Calculated properties

DFT-PBEsol predicts that rhombohedral AlBP2 (space group R3m, #160) (at p = 3 GPa) has an average volume per atom of 15.4 Å^3/atom. PET-MAD-S 1.6 (machine-learned potential) gives WN (space group P63mc) an elastic stiffness coefficient c44 of 57.19 GPa, a Poisson's ratio (Voigt–Reuss–Hill average) of 0.358, a speed of sound (longitudinal, polycrystalline) of 5.169 km s⁻¹, a polycrystalline transverse sound velocity of 2.428 km s⁻¹ and a Θ_D (elastic) of 356.9 K. DFT-PBEsol predicts that Co4HfZrSi4 (space group C2/m) has a mean density of states in a window of roughly ±0.2 eV centred on E_F of 0.535 states/eV per atom. SevenNet-l3i5 (machine-learned potential) predicts that α-quartz SiO2 (space group P3221) has an average volume per atom of 13.4 Å^3/atom. In the lab, SiO2 (P3221) shows a volume of 12.56 Å³/atom (diffraction). DFT-PBE predicts that rhombohedral TiRuCN (space group R3m, #160) has an average volume per atom of 10.2 Å^3/atom. DFT-PBE gives orthorhombic BaAl2HfO6 (space group Imm2, #44) an orientationally averaged effective hole mass (harmonic average) of 1.191 m₀. PBE+D3(BJ) gives cubic Se (space group Pm-3m, #221) a mean density of states in a window of roughly ±0.2 eV centred on E_F of 0.486 states/eV per atom, a mean carrier speed at the Fermi energy of 16.07 10⁵ m/s and a ΔE relative to P3221 of 102.1 meV/atom. PET-MAD-S 1.6 (machine-learned potential) gives tetragonal CSi3 (space group P-4m2, #115) a compression modulus of 126 GPa. WC predicts that rhombohedral ZnSiN2 (space group R3m, #160) has a calculated bandgap of 0.79 eV. DFT-PBE predicts that lonsdaleite (C) has a Θ_D (elastic) of 2224 K. Experimentally, C (Fd-3m) has a Debye temperature of 2230 K (compiled low-temperature limit). DFT-r2SCAN gives monoclinic CsKGe2Br6 (space group Pm, #6) (-1% strain applied along the [100] axis) a strain energy per atom of 0.207 meV/atom and an applied uniaxial stress (σ > 0 for tension) of -0.164 GPa. optB88-vdW predicts that tetragonal ZrNbCN (space group P4/mmm, #123) has a mean density of states in a window of roughly ±0.2 eV centred on E_F of 0.384 states/eV per atom and a mean carrier speed at the Fermi energy of 7.392 10⁵ m/s. MEAM (force field) gives monoclinic Fe7Co (space group P2/m, #10) an average volume per atom of 11.7 Å^3/atom. MACE-MPA-0 (machine-learned potential) predicts that In3Ga5N8 (space group Pm) has a lowest ω_opt(Γ) (< 0 if imaginary) of 92.32 cm^-1. DFT-PBE predicts that hexagonal PdPt5 (space group P-6m2, #187) has an average volume per atom of 15.7 Å^3/atom. DFT-r2SCAN predicts that hexagonal ordered Hf0.5Zr0.5 (space group P-6m2, #187) (biaxial ε_∥ = -1.5%, (0001) plane) has a mean density of states in a window of roughly ±0.2 eV centred on E_F of 0.760 states/eV per atom and a mean biaxial stress (tension positive) of -3.041 GPa.